Computed values

1. GeReTi (P31m, trigonal), neutral Ge antisite on the Ti site (Ge_{Ti}), 27-atom cell: DFT (PBE) mean radial displacement of the defect's first coordination shell (positive outward) -0.005 Å, maximum change in position of a host atom 0.153 Å
2. ordered Hf0.5Zr0.5O2 (Pmmn, orthorhombic), neutral O vacancy (V_{O}) (site 3 of 4), 48-atom cell, from the pure elements: DFT (PBE) defect formation energy 5.97 eV
3. ordered Sn0.2Si0.8C (R3m, rhombohedral), neutral C vacancy (V_{C}) (site 4 of 5), 40-atom cell: GFN1-xTB (tight binding) (remark: doubtful) calculated largest gap near EF 0.960 eV
4. CSi5 (I-4m2, tetragonal), (100) slab, 5.3 Å film, hydrogen-capped: DFT (PBEsol) electron affinity χ 3.90 eV
5. PtS6Sn2 (P-3m1, trigonal), neutral Pt vacancy (V_{Pt}), 36-atom cell, from the pure elements: rev-vdW-DF2 (remark: doubtful: it includes the strain energy of another functional's geometry) defect formation energy 3.78 eV
6. PbZn (Pm-3m, cubic), (110) slab, 15.5 Å film: r2SCAN meta-GGA (remark: doubtful: it includes the strain energy of another functional's geometry) surface formation energy 0.38 J m⁻²
7. S2Se2SnV (Pm, monoclinic), freestanding sheet, 2 layers: PBE+D3(BJ) (remark: doubtful) work function 5.53 eV
8. ordered In0.25Al0.75Sb (Amm2, orthorhombic): DFT (PBEsol) lattice parameter a 4.426 Å, lattice parameter b 8.846 Å, c-axis lattice parameter 12.49 Å
9. ordered Si0.5Ge0.5O2 (C222_1, orthorhombic): PBE+D3(BJ) (remark: doubtful: it includes the strain energy of another functional's geometry) heat of formation -2.20 eV/atom
10. BiCuOTe (P4/nmm, tetragonal), (100) slab, 4.1 Å film: DFT (PBE) work function 3.82 eV
11. CdZn3O4 (P3m1), Li substituting for Zn (site 2 of 3), 1 in 12: DFT (PBE) energy of substitution 0.34 eV
12. Cd2SSe (P3m1), (11-20) surface, 8.4 Å film: DFT (PBEsol) surface formation energy 0.33 J m⁻²
13. InGaO3 (P63/mmc), Ge substituting for Ga, 1 in 6: DFT (PBE) lattice parameter a 3.385 Å, c-axis lattice parameter 12.20 Å, mean dopant–neighbour distance over the 5 closest atoms 1.900 Å, volume change per atom 1.117 %
14. BiMn2SbO6 (R3), Pt substituting for Mn (site 1 of 2), 1 in 6: DFT (PBE) lattice parameter a 5.637 Å, c-axis lattice parameter 14.23 Å, mean dopant–neighbour distance over the 6 closest atoms 2.064 Å, volume change per atom 2.334 %
15. ordered Ge0.75Sn0.25 (P3m1, trigonal): DFT (PBEsol) lattice parameter a 4.164 Å, c-axis lattice parameter 13.69 Å, density 5.437 g/cm3, ⟨dNN⟩ 2.524 Å, average distance between Sn and its 4 nearest neighbours 2.602 Å
16. lautite (AsCuS) (Pnma, orthorhombic), (100) slab, 5.6 Å film: r2SCAN meta-GGA ionization potential 4.59 eV
17. Cu5Ni (P4/mmm, tetragonal), (110) slab, 3.6 Å film: DFT (PBE) work function 4.83 eV
18. CNNbTi (I-4m2, tetragonal): r2SCAN meta-GGA average DOS within approximately ±0.4 eV of the Fermi level 0.334 states/eV per atom
19. α-quartz silicon(IV) oxide, (0001) slab, 5.5 Å film: PET-MAD-S 1.6 (machine-learned potential) surface formation energy 2.55 J m⁻²; vs experimental value: SiO2 (quartz, P3121): mean surface energy 0.78 J/m² (powder)
20. Nb2S5Te3W2 (Pm, monoclinic): DFT (PBE) (remark: doubtful: it includes the strain energy of another functional's geometry) heat of formation -0.65 eV/atom
21. Al2As5B3 (C2, monoclinic), (100) slab, 12.4 Å film: r2SCAN meta-GGA ionization potential 4.78 eV
22. GST225 (Cm, monoclinic), (010) slab, 6.0 Å film: PBE+rVV10L calculated smallest direct gap 0.530 eV; vs experimental value: bulk Ge2Sb2Te5 (hexagonal, P-3m1): optical gap 0.5 eV
23. niobium monophosphide (I4_1md, tetragonal), (100) slab, 6.7 Å film: DFT (PBE) calculated energy band gap 0.00 eV; vs experimental value: bulk NbP (non-centrosymmetric tetragonal, I41md): band gap 0 eV (metallic, no gap)
24. β-tellurium(VI) oxide, (11-20) slab, 5.1 Å film: MACE-MPA-0 (machine-learned potential) surface formation energy 0.86 J m⁻²